Computed values

1. monoclinic GaB₃Sb₂As₂ [Cm, #8], +1% uniaxial strain along [010]: r²SCAN (remark: doubtful: differences from other cells or methods may come from unequal k-meshes, smearings or other settings; without LO-TO splitting) highest Γ-point phonon frequency 622 cm-1
2. orthorhombic ordered Ba₀.₅Sr₀.₅IrGe₃ [Amm2, #38]: TPSS (remark: doubtful: it includes the strain energy of another functional's geometry) ΔE_mix vs. I4mm BaIrGe₃ and I4mm SrIrGe₃ 1.083 meV/atom
3. hexagonal Hf₄ZnN₂S [P6̄m2, #187]: MS-PBEl (remark: doubtful: it includes the strain energy of another functional's geometry) formation energy from the elements -1.21 eV/atom
4. orthorhombic Ca₂Co₄Si₂GeSb [Amm2, #38]: PBEsol compression modulus 109 GPa
5. cubic NaAgS [F4̄3m, #216]: r²SCAN CBM effective mass 0.13 m_e
6. orthorhombic TiRuIrPt [Pmmm, #47]: PBEsol ν_VRH 0.255, polycrystalline P-wave velocity 5.768 km s⁻¹, S-wave velocity of the polycrystalline material 3.307 km s⁻¹, θ_D^el 452.3 K
7. tetragonal indium (In) [I4/mmm, #139]: r2SCAN+SOC N(E) within ~0.2 eV of E_F 0.401 states/eV per atom, mean magnitude of the group velocity on the Fermi surface 16.05 10⁵ m/s, direction-averaged ω_p 10.52 eV, in-plane Drude plasma frequency 10.33 eV, intraband plasma frequency ω_p (E ∥ c) 10.88 eV, ρ × λ (directional average) 7.567 10⁻¹⁶ Ω m²; vs expt.: plasma energy 10.9 eV (unrestricted Drude plus two-Lorentz fit)
8. ZrNb2W3 [P4/mmm]: LDA N(E) within ~0.2 eV of E_F 1.006 states/eV per atom
9. In2PAs [C2/m]: PBEsol compression modulus 55 GPa
10. pyrite iron disulfide, at 10 GPa: LDA atomic volume 11.8 A^3/atom; vs expt.: FeS2 (Pa-3) at ambient pressure: volume 13.25 Å³/atom (295 K, diffraction)
11. bcc copper: vdW-DF-cx N(E) within ~0.2 eV of E_F 0.301 states/eV per atom, mean magnitude of the group velocity on the Fermi surface 11.12 10⁵ m/s
12. tetragonal LaAu₂Ga₂ [I4/mmm, #139]: PBEsol lowest optical phonon frequency at Γ (imaginary shown as negative) 19.56 cm-1
13. tetragonal LaPtBi₂ [P4/nmm, #129]: SevenNet-l3i5 (machine-learned potential) formation energy from the elements -0.73 eV/atom
14. L10 VIr [P4/mmm, #123], +5.4% shear strain between [110] and [001]: PBEsol theoretical electronic band gap 0.00 eV
15. Hf2InN [P63/mmc]: HSE06 compression modulus 155 GPa
16. orthorhombic Ti₃Se [Cmcm, #63], on the lattice of Ti3S: HSE06 N(E) within ~0.2 eV of E_F 0.363 states/eV per atom
17. tetragonal Pb₂AlNbO₆ [P4/mmm, #123]: PBEsol atomic volume 12.1 A^3/atom
18. Ti2Rh2Co3Ni [Fmmm], +2.4% uniaxial strain along [001]: r2SCAN+SOC N(E) within ~0.2 eV of E_F 0.923 states/eV per atom
19. cubic NbCo₄Al [F4̄3m, #216]: MACE-MPA-0 (machine-learned potential) compression modulus 203 GPa
20. tetragonal ordered Rb₀.₅Li₀.₅GaS₂ [I4̄, #82], +3% biaxial strain in the (100) plane, other dimensions held: DD-RSH-CAM theoretical electronic band gap 4.19 eV
21. Tl2SBr6 [Fm-3m]: r²SCAN (remark: doubtful) directionally averaged hole effective mass (harmonic mean) 1.121 m_e
22. rhombohedral Cu₃TaS₃Se [R3m, #160]: r2SCAN+rVV10 theoretical smallest direct gap 2.441 eV
23. trigonal ZnHfN₂ [P3m1, #156], +4.5% uniaxial strain along [0001]: r²SCAN strain energy E_s 26.02 meV/atom, uniaxial stress (tension positive) 15.32 GPa
24. cubic V₈N [Fm3̄m, #225]: PBEsol atomic volume 12.5 A^3/atom
25. trigonal CsMgSbBr₆ [P312, #149], at 6 GPa: HSE06 lowest optical phonon frequency at Γ (imaginary shown as negative) -42.71 cm-1
26. trigonal YScAlN₃ [P3m1, #156]: N12 elastic stiffness constant C33 434.1 GPa, elastic stiffness constant C44 124.4 GPa, ν_VRH 0.254, polycrystalline P-wave velocity 8.487 km s⁻¹, S-wave velocity of the polycrystalline material 4.874 km s⁻¹, θ_D^el 723.5 K
27. tetragonal RbZn₂AlS₄ [I4̄2m, #121]: r²SCAN lowest optical phonon frequency at Γ (imaginary shown as negative) 66.22 cm-1, one-third of the trace of the high-frequency dielectric tensor 5.020, static refractive index n(0) averaged over directions 2.241
28. InSbTeSSe [Pm]: optB88-vdW CBM effective mass 0.22 m_e
29. cubic Co₇Cu [Fm3̄m, #225]: HSE06 (remark: doubtful) N(E) within ~0.2 eV of E_F 0.306 states/eV per atom
30. rhombohedral ScNaSSe [R3m, #160]: vdW-DF-cx (remark: doubtful) directionally averaged hole effective mass (harmonic mean) 0.451 m_e
31. cubic ordered In₀.₅Ga₀.₅ [Fd3̄m, #227]: PET-OMAD-S (machine-learned potential) formation energy from the elements 0.08 eV/atom
32. orthorhombic NbGa [Cmcm, #63], -1% biaxial strain in the (010) plane: HSEsol atomic volume 15.8 A^3/atom